DFT results

Compound	Space group	System	Method	Remark	Result	expt.
magnesium monosulfide	Fm-3m	fixed MgSe cell	r2SCAN meta-GGA	-	Hill-averaged Poisson ratio 0.178; polycrystalline longitudinal elastic wave velocity v_l 6.106 km s⁻¹; transverse wave speed c_T in a polycrystalline solid 3.820 km s⁻¹; Debye temperature from elastic constants 458.5 K	-
elemental silicon-I	-	-	r2SCAN meta-GGA	-	Hill-averaged Poisson ratio 0.215; calculated Vickers hardness (empirical relation) 10.38 GPa; polycrystalline longitudinal elastic wave velocity v_l 9.045 km s⁻¹; transverse wave speed c_T in a polycrystalline solid 5.447 km s⁻¹; Debye temperature from elastic constants 659.4 K	Poisson's ratio 0.279, microindentation hardness 11.27 GPa, longitudinal speed of sound 8.4 km/s (298 K), transverse speed of sound 5.4 km/s, Debye temperature 645 K (single crystal, 280 K)
zinc-blende GaAs	F-43m	-	DFT (PBE)	-	Hill-averaged Poisson ratio 0.228; calculated Vickers hardness (empirical relation) 6.130 GPa; polycrystalline longitudinal elastic wave velocity v_l 4.769 km s⁻¹; transverse wave speed c_T in a polycrystalline solid 2.832 km s⁻¹; Debye temperature from elastic constants 324.9 K	Poisson's ratio 0.24, Knoop hardness 7.35 GPa (Knoop microindentation), longitudinal speed of sound 5.2 km/s (293 K), transverse speed of sound 3.35 km/s (300 K), Debye temperature 360 K (zinc blende, calorimetric)
barium monoselenide	Fm-3m	fixed BaTe cell	rSCAN	-	Hill-averaged Poisson ratio 0.134; polycrystalline longitudinal elastic wave velocity v_l 2.919 km s⁻¹; transverse wave speed c_T in a polycrystalline solid 1.898 km s⁻¹; Debye temperature from elastic constants 175.1 K	-
zincblende cadmium(II) selenide	F-43m	-	DFT (PBEsol)	-	Hill-averaged Poisson ratio 0.365; polycrystalline longitudinal elastic wave velocity v_l 3.588 km s⁻¹; transverse wave speed c_T in a polycrystalline solid 1.654 km s⁻¹; Debye temperature from elastic constants 182.0 K	CdSe (P63mc): Poisson's ratio 0.37, longitudinal speed of sound 3.86 km/s (300 K), transverse speed of sound 1.54 km/s (300 K), Debye temperature 181 K
sodium trifluoromanganate	Pm-3m	-	DFT (PBE)	not the ground state	Hill-averaged Poisson ratio 0.348; polycrystalline longitudinal elastic wave velocity v_l 5.508 km s⁻¹; transverse wave speed c_T in a polycrystalline solid 2.657 km s⁻¹; Debye temperature from elastic constants 362.8 K	-
rocksalt scandium monoarsenide	Fm-3m	-	DFT (PBE)	-	Hill-averaged Poisson ratio 0.238; polycrystalline longitudinal elastic wave velocity v_l 5.731 km s⁻¹; transverse wave speed c_T in a polycrystalline solid 3.359 km s⁻¹; Debye temperature from elastic constants 403.9 K	-
HgCs2Te	Fm-3m	-	r2SCAN meta-GGA	-	Hill-averaged Poisson ratio 0.281; polycrystalline longitudinal elastic wave velocity v_l 2.032 km s⁻¹; transverse wave speed c_T in a polycrystalline solid 1.121 km s⁻¹; Debye temperature from elastic constants 104.1 K	-
TaTi3C4	Pm-3m	-	DFT (PBE)	-	Hill-averaged Poisson ratio 0.212; polycrystalline longitudinal elastic wave velocity v_l 8.465 km s⁻¹; transverse wave speed c_T in a polycrystalline solid 5.115 km s⁻¹; Debye temperature from elastic constants 769.5 K	-
CsCl-type AgLi	Pm-3m	-	DFT (PBE)	-	Hill-averaged Poisson ratio 0.345	-
LaB6	Pm-3m	-	AM05	-	Hill-averaged Poisson ratio 0.202; polycrystalline longitudinal elastic wave velocity v_l 8.636 km s⁻¹; transverse wave speed c_T in a polycrystalline solid 5.275 km s⁻¹; Debye temperature from elastic constants 803.3 K	Poisson's ratio 0.2, Debye temperature 885 K
B1 zinc monoxide	-	-	optB88-vdW	-	Hill-averaged Poisson ratio 0.333; polycrystalline longitudinal elastic wave velocity v_l 6.195 km s⁻¹; transverse wave speed c_T in a polycrystalline solid 3.101 km s⁻¹; Debye temperature from elastic constants 477.8 K	ZnO (hexagonal, P63mc): Poisson's ratio 0.358 (293 K, polycrystal average from single-crystal data); ZnO (wurtzite, P63mc): transverse speed of sound 2945 m/s, Debye temperature 416 K (extrapolated to 0 K); ZnO (zincite, P63mc): longitudinal speed of sound 6.4 km/s
B2 MgCe	-	-	DFT (PBE)	-	Hill-averaged Poisson ratio 0.234	-
alpha-elemental tin	-	-	r2SCAN meta-GGA	-	Hill-averaged Poisson ratio 0.257; calculated Vickers hardness (empirical relation) 3.822 GPa; polycrystalline longitudinal elastic wave velocity v_l 3.724 km s⁻¹; transverse wave speed c_T in a polycrystalline solid 2.131 km s⁻¹; Debye temperature from elastic constants 214.7 K	Debye temperature 210 K (gray); Sn (I41/amd): Poisson's ratio 0.34 (polycrystal, rolled), Vickers hardness 0.05 GPa, transverse speed of sound 1670 m/s (298 K, rolled); Sn (phase not stated): longitudinal speed of sound 3.32 km/s (bulk (plate) velocity)
bcc gold	-	-	vdW-DF-cx	-	Hill-averaged Poisson ratio 0.431	Au (fcc, Fm-3m): Poisson's ratio 0.42 (as drawn)
cesium hexachlororhenate(IV)	Fm-3m	-	DFT (PBE)	-	Hill-averaged Poisson ratio 0.279; polycrystalline longitudinal elastic wave velocity v_l 2.068 km s⁻¹; transverse wave speed c_T in a polycrystalline solid 1.146 km s⁻¹; Debye temperature from elastic constants 118.8 K	-
rocksalt cadmium monosulfide	Fm-3m	-	DFT (PBE)	-	Hill-averaged Poisson ratio 0.298; polycrystalline longitudinal elastic wave velocity v_l 4.510 km s⁻¹; transverse wave speed c_T in a polycrystalline solid 2.419 km s⁻¹; Debye temperature from elastic constants 293.1 K	CdS (P63mc): Poisson's ratio 0.364 (isotropic average of measured elastic constants), longitudinal speed of sound 4.5 km/s (300 K), Debye temperature 219 K; CdS (hexagonal, point group 6mm, P63mc): transverse speed of sound 1800 m/s (single crystal, shear mode)
elemental iron	Fm-3m	-	DFT (PBE)	doubtful	Hill-averaged Poisson ratio 0.298; polycrystalline longitudinal elastic wave velocity v_l 7.305 km s⁻¹; transverse wave speed c_T in a polycrystalline solid 3.920 km s⁻¹; Debye temperature from elastic constants 599.6 K	Fe (Im-3m): longitudinal speed of sound 6 km/s, transverse speed of sound 3.29 km/s (298 K, isotropic medium value); Fe (bcc, Im-3m): Poisson's ratio 0.291; Fe (α, Im-3m): Debye temperature 467 K (bulk)
Ag2S	Pn-3m	-	DFT (PBEsol)	-	Hill-averaged Poisson ratio 0.495; polycrystalline longitudinal elastic wave velocity v_l 3.199 km s⁻¹; transverse wave speed c_T in a polycrystalline solid 0.328 km s⁻¹; Debye temperature from elastic constants 38.10 K	Ag2S (α, monoclinic, P21/c): Debye temperature 70 K
FeVSb	F-43m	fixed NbFeSb cell	r2SCAN meta-GGA	doubtful	Hill-averaged Poisson ratio 0.352; polycrystalline longitudinal elastic wave velocity v_l 3.439 km s⁻¹; transverse wave speed c_T in a polycrystalline solid 1.642 km s⁻¹; Debye temperature from elastic constants 212.5 K	-
HfNF	F-43m	-	DFT (PBEsol)	-	Hill-averaged Poisson ratio 0.326; polycrystalline longitudinal elastic wave velocity v_l 5.769 km s⁻¹; transverse wave speed c_T in a polycrystalline solid 2.932 km s⁻¹; Debye temperature from elastic constants 438.9 K	-
half-Heusler SnPdTi	F-43m	-	DFT (PBEsol)	-	Hill-averaged Poisson ratio 0.326; polycrystalline longitudinal elastic wave velocity v_l 5.091 km s⁻¹; transverse wave speed c_T in a polycrystalline solid 2.589 km s⁻¹; Debye temperature from elastic constants 322.6 K	-
cubic perovskite MoBaO3	Pm-3m	-	DFT (PBE)	-	Hill-averaged Poisson ratio 0.287; polycrystalline longitudinal elastic wave velocity v_l 6.527 km s⁻¹; transverse wave speed c_T in a polycrystalline solid 3.569 km s⁻¹; Debye temperature from elastic constants 498.4 K	-
fluorite cadmium difluoride	-	-	DFT (PBEsol)	-	Hill-averaged Poisson ratio 0.374; polycrystalline longitudinal elastic wave velocity v_l 4.831 km s⁻¹; transverse wave speed c_T in a polycrystalline solid 2.164 km s⁻¹; Debye temperature from elastic constants 307.6 K	Poisson's ratio 0.36 (fluorite, 295 K, Hill average of single-crystal constants, ultrasonic pulse), longitudinal speed of sound 4.829 km/s (fluorite, 295 K, Hill average of single-crystal constants, ultrasonic pulse), transverse speed of sound 2.26 km/s (fluorite, 295 K, Hill average of single-crystal constants, ultrasonic pulse), Debye temperature 337 K (fluorite, from elastic constants)